First-principles data

Crystal	Space group	Case	measured	Method	Cell volume per atom [A^3/atom]
Ca2HgGe	Fm-3m	-	-	HSE	26
Lu2ScBiO6	R3	-	-	GGA-PBEsol	14
tetragonal silicon(IV) sulfide	-	-	volume 21.34 Å³/atom (diffraction)	GGA-PBEsol	22
Bi2SiO5	Cmc21	-1.5% biaxial strain in the (100) plane	-	r²SCAN	14